How well do first-principles methods describe KH (Fm-3m)?

### Density
| source | value | notes |
|---|---|---|
| DFT (r2SCAN) | 1.47 g/cm³ | calculated |
| r²SCAN+rVV10 | 1.5 g/cm³ | calculated |
| rev-vdW-DF2 | 1.49 g/cm³ | calculated |
| HSE06+D3 | 1.59 g/cm³ | calculated |
| DFT-PBE | 1.44 g/cm³ | calculated |
| DFT-PBEsol | 1.514 g/cm³ | calculated |
| experiment | 1.43 g/cm³ | 298 K |
| experiment | 1.47 g/cm³ | B1 |
| experiment | 1.42 g/cm³ | - |

### Formation energy
| source | value | notes |
|---|---|---|
| rev-vdW-DF2 | -0.282 eV/atom | calculated |
| MS2 | -0.296 eV/atom | calculated |
| DFT (LDA) | -0.316 eV/atom | calculated |
| DFT-PBEsol | -0.224 eV/atom | calculated |
| revPBE | -0.152 eV/atom | calculated |
| BEEF-vdW | -0.255 eV/atom | calculated |
| DFT-PBE | -0.201 eV/atom | calculated |
| hybrid DFT (HSE06) | -0.227 eV/atom | calculated |
| PBE+D3(BJ) | -0.268 eV/atom | calculated |
| PET-OMat (a learned potential that was trained on PBE), at its own relaxed structure and not DFT's | -0.197 eV/atom | calculated |
| DFT (r2SCAN) | -0.292 eV/atom | calculated |
| revPBE+D3 | -0.276 eV/atom | calculated |
| r²SCAN+D3 | -0.326 eV/atom | calculated |
| PBE0 | -0.237 eV/atom | calculated |
| experiment | -57.7 kJ/mol, or -0.299 eV/atom | formation enthalpy, fcc |
| experiment | -57.74 kJ/mol, or -0.2992 eV/atom | formation enthalpy, 298 K |

### Bulk modulus
| source | value | notes |
|---|---|---|
| WC | 14.7 GPa | calculated |
| CHGNet 0.3.0 (machine-learned potential) | 24.75 GPa | calculated |
| PET-OMAD-S (machine-learned potential) | 14.08 GPa | calculated |
| DFT (LDA) | 17.56 GPa | calculated |
| AM05 | 13.17 GPa | calculated |
| rev-vdW-DF2 | 14.63 GPa | calculated |
| DFT-PBE | 13.9 GPa | calculated |
| DFT (r2SCAN) | 15 GPa | calculated |
| MACE-MPA-0 (machine-learned potential) | 20.94 GPa | calculated |
| PBEsol+D3(BJ) | 16.95 GPa | calculated |
| r²SCAN+D3(BJ) | 15.57 GPa | calculated |
| PBEsol+D3 | 14.32 GPa | calculated |
| DFT-PBEsol | 14.85 GPa | calculated |
| PET-OMat-S (machine-learned potential) | 13.38 GPa | calculated |
| experiment | 15.6 GPa | powder, high-pressure X-ray diffraction |